First-principles data

With r²SCAN, we obtain for ordered CdSnSe1.5S0.5 (#139) (pressurized to 1 GPa) an electronic density of states near the Fermi level (within about 0.2 eV) of 0.159 states/eV per atom.
Calculations on Cu1 O3 Ta1 (#63) with MACE-MPA-0 (machine-learned potential) (remark: doubtful: it relaxed to a cell whose proportions differ from the given one's by over 8%) yield an atomic volume of 16.8 Å³ per atom.
Calculations on VMnO4 (Cmmm) with GGA-PBEsol yield a heat of formation of -2.14 eV atom⁻¹.
Calculations on As1 Cd1 Cl1 Sr1 (#25) with GGA-PBEsol yield an atomic volume of 25.8 Å³ per atom.
With GGA-PBEsol, we obtain for Hf1 O2 (#137) (uniaxial strain ∥ [001]: +2%) (remark: without LO-TO splitting) a highest phonon wavenumber at q = 0 (without LO–TO splitting) of 669 cm^-1. As measured, unstrained Hf1 O2 (P21/c) has a highest zone-centre phonon of 773 cm⁻¹ (Raman scattering).
Calculations on Cr2 O4 Si1 (#70) (under uniaxial strain of +3% in the [001] direction, other dimensions fixed) with LDA yield a maximum site-projected spin moment of 3.559 μB.
With PBE+D3(BJ), we obtain for tetragonal Bi2Pd a lowest zone-centre optic mode frequency (negative when imaginary) of 44.17 cm^-1.
Calculations on 27R-SiC (R3m) (-0.8% uniaxial strain along [11-20]) with Vashishta (force field) yield an atomic volume of 10.3 Å³ per atom. Experimentally, unstrained SiC (27-layer polytype, R3m) has a volume of 10.34 Å³/atom (diffraction).
Calculations on Sr2HfMnO6 (P4/mmm) (+4.5% uniaxial strain along [100]) with SevenNet-l3i5 (machine-learned potential) (remark: not the ground state) yield an atomic volume of 13.5 Å³ per atom.
Calculations on Al4 Cu1 Pd1 (#123) with GGA-PBEsol yield an electronic density of states near the Fermi level (within about 0.2 eV) of 0.340 states/eV per atom.
With GGA-PBE, we obtain for WCo2Al (Fm-3m) (spins ferromagnetic) a magnetization M of 0.51 μ_B/atom.
Calculations on Bi1 Ga1 Mn6 (#187) with WC yield a magnetization M of 1.31 μ_B/atom.
Calculations on ordered Cd0.625Hg0.375Te (#6) with optB88-vdW (remark: doubtful: the gap is so narrow that the bands may be crossed or inverted) yield a computed energy gap of 0.08 eV.
Calculations on β-NaFeO2-type MgSiN2 (-1% biaxial strain parallel to (100)) with GGA-PBEsol yield a hole effective mass mh* harmonically averaged over directions of 1.394 m_0, a strain energy Es of 2.419 meV atom⁻¹ and an average in-plane stress (tensile positive) of -3.529 GPa.
With GGA-PBE, we obtain for ordered Ta0.5Nb0.5C (#174) (uniaxial strain ∥ [0001]: +2.25%) an electronic density of states near the Fermi level (within about 0.4 eV) of 0.542 states/eV per atom, a strain energy Es of 5.851 meV atom⁻¹ and a uniaxial normal stress (compression negative) of 7.846 GPa.
Calculations on C1 W1 Zr1 (#156) with MS2 yield an electronic density of states near the Fermi level (within about 0.2 eV) of 0.435 states/eV per atom and an average vF of 2.083 10⁵ m/s.
Calculations on HfCoNiSi2 (I-4m2) (-1.6% biaxial strain in the (001) plane) with PET-MAD-S 1.6 (machine-learned potential) yield an atomic volume of 12.9 Å³ per atom.
Calculations on ordered Ta0.25Nb0.75As0.5Sb0.5 (#8) with B3LYP yield a computed direct band gap of 0.589 eV.
With LDA, we obtain for Mn1 Pd1 (#166) (remark: not the ground state) a magnetization M of 2.07 μ_B/atom.
With r²SCAN, we obtain for Bi2 Ge1 Mn1 Te5 (#156) (remark: doubtful) a CBM effective mass of 0.20 m_0.
Calculations on Au1 Ni5 Sn2 (#38) (uniaxial strain ∥ [010]: -3%) with LAK yield an electronic density of states near the Fermi level (within about 0.2 eV) of 0.514 states/eV per atom.
With GGA-PBE, we obtain for Al2 Fe13 Mn2 Sm2 (#12) a cell length a of 9.641 Å, a lattice parameter b of 8.408 Å, a unit-cell edge length c of 6.424 Å and a β (conventional cell) of 100.7 deg.
With MACE-MPA-0+D3(BJ) (machine-learned potential), we obtain for ordered Hf0.5Zr0.5S1.5Se0.5 (#156) (+1.2% biaxial strain parallel to (0001)) (remark: without LO-TO splitting) a highest phonon wavenumber at q = 0 (without LO–TO splitting) of 316 cm^-1.
With HSEsol, we obtain for In1 Mo4 Se8 (#216) (uniaxial strain ∥ [110]: +3%) (remark: doubtful: the cells may differ in a second way, such as a distortion that only some of them made, so their differences needn't come from the stated change) a maximum site-projected spin moment of 0.270 μB.